DFT results

At the r2SCAN+rVV10 level, PbMgS2 (space group No. 187) shows a density of 4.142 g/cm³, a mean distance to the nearest neighbour of 2.527 Å, a lattice constant a of 4.054 Å, a lattice constant c of 16.65 Å and a mean distance from the Mg site to its 3 nearest neighbours of 2.351 Å.
According to LDA, TaSnSe4 (space group No. 164) (remark: doubtful) has a density of states within about 0.4 eV of the Fermi level of 0.564 states/eV per atom.
According to rev-vdW-DF2, PbSnSSe (space group Pm) (-3% biaxial strain in the (001) plane, other dimensions held) has a hole mass (harmonic mean over directions) of 0.354 m_e, an energy relative to the unstrained cell of 15.77 meV/atom and a mean in-plane stress, positive in tension of -3.303 GPa.
According to r²SCAN, Ga3As2Sb (space group No. 156) has a volume of 25 Å³ per atom.
At the CHGNet 0.3.0 (machine-learned potential) level, chalcopyrite AgGaSe2 (space group No. 122) (-2.4% equibiaxial strain in (001)) shows a volume of 26 Å³ per atom. Experiment gives unstrained AgGaSe2 (I-42d) a volume of 24.42 Å³/atom (diffraction).
At the MACE-MPA-0 (machine-learned potential) level, La2CrVO6 (space group No. 148) (remark: not the ground state; without LO-TO splitting) shows a highest zone-center phonon frequency of 662 cm⁻¹.
At the MACE-MPA-0 (machine-learned potential) level, Cd6Se5Te (space group No. 8) (+2.25% equibiaxial strain in (010)) shows a volume of 32 Å³ per atom.
According to PET-OMAD-S+D3(BJ) (machine-learned potential), Mo3WS8 (space group No. 44) (+1% equibiaxial strain in (010)) has an energy relative to the unstrained cell of 3.050 meV/atom and a mean in-plane stress, positive in tension of 2.948 GPa.
According to LDA, Ge3SSe2 (space group No. 164) has a volume of 20 Å³ per atom.
At the r²SCAN level, Ta2Al3C4 (space group No. 194) (pressurized to 2.5 GPa) shows a density of states within about 0.4 eV of the Fermi level of 0.129 states/eV per atom.
At the PBE+D3(BJ) level, Ag4FCl3 (space group No. 123) (-1% equibiaxial strain in (110)) shows a calculated band gap of 0.6 eV.
According to PET-MAD-S 1.6 (machine-learned potential), HfVMoSi6 (space group No. 3) has a lowest optical phonon at the zone centre (negative if imaginary) of 134.9 cm⁻¹.
At the GGA-PBEsol level, RhCo3 (space group No. 187) (pressurized to 20 GPa) shows a lattice constant a of 2.495 Å, a lattice constant c of 7.833 Å, a density of 11.00 g/cm³ and a mean distance to the nearest neighbour of 2.397 Å.
According to SevenNet-l3i5 (machine-learned potential), Ni (space group No. 139) (remark: doubtful: the cell is unstable against strain in DFT) has an elastic constant C11 of 171.9 GPa, an elastic constant C12 of 244.4 GPa, an elastic constant C13 of 190.9 GPa, an elastic constant C33 of 276.2 GPa and an elastic constant C44 of 125.3 GPa.
According to GGA-PBE, CdZn2O3 (space group No. 156) has a shear modulus (Hill average) of 29.39 GPa, a Young's modulus (Hill average) of 81.00 GPa, an elastic constant C11 of 155.9 GPa, an elastic constant C12 of 83.12 GPa, an elastic constant C13 of 80.95 GPa and an elastic constant C33 of 202.6 GPa.
At the rigid-ion Morse (force field) level, Ba2TiZrO6 (space group No. 123) (pressurized to 3 GPa) shows a volume of 14 Å³ per atom.